Crystal; Space group; Case; Method; Remark; Maximum zone-center phonon frequency (no LO-TO splitting) [cm-1]; lab value
hexagonal HfMo₃N₄; #187; -; PBEsol; without LO-TO splitting; 637; -
B2 YRh; -; -; MACE-MPA-0 (machine-learned potential); without LO-TO splitting; 139; -
NaCl-type SnAs; -; -; r²SCAN; without LO-TO splitting; 81; -
AlB2-type VB2; P6/mmm; at 10 GPa; PBEsol; without LO-TO splitting; 981; -
trigonal CaMg₂As₂; #164; -; PBEsol; without LO-TO splitting; 278; -
hexagonal TiMoHfC; #186; -; PBEsol; without LO-TO splitting; 660; -
trigonal K₂Sb₂Al₂O₇; #164; -; PBEsol; without LO-TO splitting; 987; -
hexagonal ZrWAlC; #187; -; PBEsol; without LO-TO splitting; 657; -
diamond (C); -; -0.8% uniaxial strain parallel to [001]; PBEsol; without LO-TO splitting; 1322; unstrained C (diamond, Fd-3m): highest zone-centre phonon 1332 cm⁻¹ (single crystal, Raman)
hcp Y; #194; -; PBE; without LO-TO splitting; 152; -
cubic Li₂O; #225; biaxial ε_∥ = -1.2%, (111) plane; PBEsol; without LO-TO splitting; 549; unstrained Li2O (antifluorite, Fm-3m): highest zone-centre phonon 520 cm⁻¹ (powder, Raman spectroscopy)
rhombohedral HfZrN₂; #160; -; PET-OMat-S (machine-learned potential); without LO-TO splitting; 508; -
fergusonite LaNbO₄; #15; at p = 8 GPa; PBEsol; without LO-TO splitting; 802; LaNbO4 (C2/c): highest zone-centre phonon 803 cm⁻¹ (at room temperature, by Raman spectroscopy, on a polycrystal)
B3N2As; I-4m2; -; PET-OMAD-S (machine-learned potential); without LO-TO splitting; 931; -
2H-SiC; P63mc; -; GFN1-xTB (tight binding); without LO-TO splitting; 712; SiC (3-layer polytype, F-43m): highest zone-centre phonon 795 cm⁻¹ (Raman)
TiNbC; P3m1; -; PET-OMat-S (machine-learned potential); without LO-TO splitting; 600; -